Crystal & Space group & System & Functional & Remark & Result & lab value \\
\hline
(001) Au2PdMg8 surface & Immm & 18.7-Å-thick slab & HSEsol & - & calculated band gap 0.00 eV & - \\
Ga4Pd2Sc3 & P-6 & - & LDA & doubtful: it includes the strain energy of another functional's geometry & formation energy -0.84 eV/atom & - \\
K3InF4 & R3m & - & PET-MAD-S 1.6+D3(BJ) (machine-learned potential) & - & bulk modulus 30 GPa & - \\
(100) ZnPt3Ti2 surface & C2/m & 4.1-Å-thick slab & WC & - & density of states within about 0.2 eV of the Fermi level 0.823 states/eV per atom; spin polarisation near the Fermi level 3.47 %; largest spin moment on one atom 0.082 μB & - \\
rock-salt ScN & Fm-3m & - & GGA-PBEsol & - & density of states within about 0.4 eV of the Fermi level 0.042 states/eV per atom & - \\
RhCo3Ni2 & P3m1 & (11-20) surface, 5.1 Å film & vdW-DF-C09 & - & density of states within about 0.2 eV of the Fermi level 1.562 states/eV per atom; spin polarisation near the Fermi level -58.77 %; largest spin moment on one atom 1.911 μB & - \\
(010) CeSr2O4 surface & Pbam & 15.4-Å-thick slab & HISS+SOC & - & calculated band gap 4.52 eV & - \\
HNiOF & R3m & bismuth dopant on a nickel site, 1/7 substitution & PBEsol+U & - & calculated widest gap near the Fermi level 3.299 eV; calculated gap between filled and empty levels 0.157 eV & - \\
PdZrBa2O6 & Fm-3m & neutral zirconium monovacancy, 40-atom host supercell, chemical potentials taken from the elemental phases & revTPSS & doubtful: it includes the strain energy of another functional's geometry & formation energy 13.92 eV & - \\
MgZrRh & P4/nmm & (100) surface, 13.0 Å film & r²SCAN & - & work function 3.88 eV & - \\
VY2O5 & C2/c & - & r²SCAN+D3(BJ) & - & largest spin moment on one atom 0.692 μB & - \\
AuCaP & P6_3/mmc & - & r²SCAN & - & lattice constant a 4.263 Å; lattice constant c 7.949 Å; density 7.116 g/cm³; mean distance to the nearest neighbour 2.695 Å; shortest distance between two atoms 2.461 Å & a = 4.245, c = 7.87 Å (diffraction) \\
TiMo3Ga2C2 & P3m1 & (11-20) surface, 7.6 Å film & LDA & - & density of states within about 0.2 eV of the Fermi level 0.683 states/eV per atom & - \\
Sr2Pt2GaAl & Ibam & (110) surface, 11.4 Å film & r²SCAN+SOC & doubtful: it includes the strain energy of another functional's geometry & surface energy 0.90 J/m2 & - \\
(100) BiSb3Te6 surface & Imm2 & 6.5-Å-thick slab & HISS & - & calculated band gap 0.00 eV & bulk BiSb3Te6 (alloy, R-3m): band gap 0.17 eV (FTIR absorption edge) \\
Hg2La & - & (11-20) surface slab, film thickness ~8 Å & WC & - & density of states within about 0.2 eV of the Fermi level 0.984 states/eV per atom & - \\
(110) AgPtLa2Mg4 surface & Amm2 & 3.9-Å-thick slab & GGA-PBEsol & - & surface energy 0.93 J/m2 & - \\
(010) PdRbCsSe2 surface & Imm2 & 7.6-Å-thick slab & GGA-PBEsol & - & electron affinity 2.70 eV & - \\
Al6InYN8 & Pm & neutral nitrogen monovacancy (site 2 of 8), supercell of 32 atoms & r²SCAN & - & mean outward shift of the defect site's first shell of neighbours 0.031 Å; largest shift of a host atom 0.142 Å & - \\
W2Nb2O11 & R-3m & - & HSE06+D3 & - & calculated band gap 3.72 eV & - \\
Zn2MgSr5 & Fmmm & neutral magnesium antisite on the zinc site, 32-atom host supercell, chemical potentials taken from the elemental phases & PET-MAD-S 1.6 (machine-learned potential) & - & formation energy 0.51 eV & - \\
Al2IrTi & - & (100) surface slab, ~8 Å thick, outermost Al replaced by Si & HSE06 & - & calculated band gap 0.00 eV & - \\
(110) Sn2Pb3SeTe4 surface & I4/mmm & 9.5-Å-thick slab & HISS & doubtful: it includes the strain energy of another functional's geometry & surface energy 0.22 J/m2 & - \\
CdI2 & P-3m1 & two-dimensional (2D) nanosheet, 2 monolayers & TASK & - & ionization energy 6.82 eV & - \\